{"formula": "Sc3Zr3MnBi2", "sg": "No. 189", "xc": "MACE-MPA-0 (machine-learned potential)", "energy of formation [eV/atom]": -0.4}
{"formula": "MgZr3Ir2NiAlGa", "sg": "No. 6", "xc": "optB88-vdW", "calculated band gap [eV]": 0.0}
{"formula": "HgInPSe", "sg": "No. 160", "xc": "PBE0", "remark": "doubtful: differences from other cells or methods may come from unequal k-meshes, smearings or other settings", "calculated widest gap near the Fermi level [eV]": 1.308, "calculated gap between filled and empty levels [eV]": 1.308}
{"formula": "BaOsTeO6", "sg": "No. 149", "case": "Ba_i (q = 0), 27-atom cell", "xc": "DFT-PBEsol", "net spin moment of the cell [μB]": 4.001, "largest spin moment on one atom [μB]": 1.402}
{"formula": "LaZnNiGe2 (100)", "sg": "No. 119", "case": "4.1 Å film", "xc": "PET-OMat-S (machine-learned potential)", "surface energy [J/m2]": 1.0}
{"formula": "LaRhGe", "sg": "No. 12", "xc": "PET-OMat-S (machine-learned potential)", "lowest optical phonon at the zone centre (negative if imaginary) [cm⁻¹]": 65.27}
{"formula": "WCoGe", "sg": "P-62m", "case": "(10-10) surface, 20.7 Å film", "xc": "DFT (r2SCAN)", "density of states within about 0.2 eV of the Fermi level [states/eV per atom]": 0.460, "spin polarisation near the Fermi level [%]": 1.42, "largest spin moment on one atom [μB]": 1.716}
{"formula": "YbBr2", "sg": "Pbcn", "xc": "DFT (r2SCAN)", "remark": "doubtful", "lattice constant a [Å]": 6.605, "lattice constant b [Å]": 8.157, "lattice constant c [Å]": 7.269, "observed": "a = 6.677, b = 8.167, c = 7.319 Å (single crystal, 293 K, single-crystal X-ray diffraction, on the paper's own axes)"}